orthorhombic Sr<sub>2</sub>Ni<sub>4</sub>Mg<sub>3</sub>Zn<sub>3</sub> (space group Cmmm) by AM05 → formation energy per atom -0.09 eV/atom
monoclinic Au<sub>2</sub>HgSiS<sub>3</sub>Se (space group Cm) by DFT (LDA) (remark: doubtful: it includes the strain energy of another functional's geometry) → formation energy per atom -0.24 eV/atom
trigonal KLaFeCl<sub>6</sub> (space group P312) by WC (remark: doubtful: it includes the strain energy of another functional's geometry) → formation energy per atom -1.92 eV/atom
Fe3Co6Ni2Pd4 (space group Cm), Cm order with 67% unlike pairs by DFT-HSE06 (remark: doubtful: it includes the strain energy of another functional's geometry) → formation energy per atom -0.12 eV/atom
orthorhombic CdPb<sub>3</sub>SSe<sub>3</sub> (space group Immm), Imm2 atomic arrangement with 42% mixed pairs by MS2 (remark: doubtful: it includes the strain energy of another functional's geometry) → formation energy per atom -0.49 eV/atom
trigonal magnesium metaniobate (MgNb<sub>2</sub>O<sub>6</sub>) (space group P-31m) by DFT-HSE06 → formation energy per atom -2.80 eV/atom [experimental value: MgNb2O6 (Pbcn): formation enthalpy -2576 kJ/mol, or -2.966 eV/atom (powder, DSC heat of reaction of MgO with Nb2O5)]
trigonal Pb<sub>3</sub>In<sub>2</sub>Zn<sub>2</sub>P<sub>4</sub> (space group P-3m1) by OFR2 (remark: doubtful: it includes the strain energy of another functional's geometry) → formation energy per atom -0.11 eV/atom
Pb4SSe2Te (space group P2/m) by mBEEF (remark: doubtful: it includes the strain energy of another functional's geometry) → formation energy per atom -0.48 eV/atom
tetragonal CsKNa<sub>2</sub>Mg<sub>4</sub>P<sub>4</sub> (space group I4mm) by DFT-r2SCAN → formation energy per atom -0.74 eV/atom
tetragonal La<sub>2</sub>Pt<sub>4</sub>Al<sub>3</sub>Si (space group P-4m2) by OFR2 (remark: doubtful: it includes the strain energy of another functional's geometry) → formation energy per atom -1.15 eV/atom
HfZr3O8 (space group P1) by DFT-PBEsol → formation energy per atom -3.58 eV/atom
VMo5Ge2 (space group P-4m2) by DFT-HSE06 (remark: doubtful: it includes the strain energy of another functional's geometry) → formation energy per atom -0.25 eV/atom
trigonal NbMoSiC<sub>3</sub> (space group P3m1), P3m1 atomic arrangement with 21% mixed pairs by PET-OMat-S (machine-learned potential) → formation energy per atom 0.23 eV/atom
CdPtAu6 (space group I4/mmm) by MS0 → formation energy per atom -0.06 eV/atom
monoclinic Au<sub>8</sub>Ba<sub>2</sub>Bi<sub>3</sub>Sb (space group Pm) by PET-MAD-S 1.6 (machine-learned potential) (remark: doubtful: it relaxed to a cell whose proportions differ from the given one's by over 8%) → formation energy per atom -0.32 eV/atom
orthorhombic La<sub>4</sub>Ge<sub>2</sub>SSe (space group Imma), Imma atomic arrangement with 46% mixed pairs by MACE-MPA-0 (machine-learned potential) → formation energy per atom -1.48 eV/atom
Y4Co2Sn5 (space group C2/m) by SevenNet-0 (machine-learned potential) → formation energy per atom -0.64 eV/atom
orthorhombic LaPd<sub>4</sub>Si (space group Cmmm) by RPA@r2SCAN (remark: doubtful: it includes the strain energy of another functional's geometry) → formation energy per atom -0.78 eV/atom
rhombohedral Hf<sub>7</sub>Ni<sub>6</sub> (space group R-3m) by SevenNet-l3i5 (machine-learned potential) → formation energy per atom -0.37 eV/atom
monoclinic Y<sub>3</sub>Sc<sub>3</sub>C<sub>2</sub> (space group C2/m), C2/m atomic arrangement with 61% mixed pairs by DFT-HSE06 (remark: doubtful: it includes the strain energy of another functional's geometry) → formation energy per atom -0.32 eV/atom
tetragonal Au<sub>4</sub>Zn (space group I4/mmm) by MACE-MPA-0 (machine-learned potential) → formation energy per atom -0.09 eV/atom
hexagonal Sc<sub>3</sub>P<sub>2</sub>Bi (space group P6<sub>3</sub>/mmc) by TM (remark: doubtful: it includes the strain energy of another functional's geometry) → formation energy per atom -1.28 eV/atom
orthorhombic WIrCo<sub>2</sub> (space group Cmcm) by DFT-r2SCAN (remark: doubtful: it includes the strain energy of another functional's geometry) → formation energy per atom -0.10 eV/atom
HfNiSi3 (space group P2/m) by SevenNet-l3i5 (machine-learned potential) → formation energy per atom -0.57 eV/atom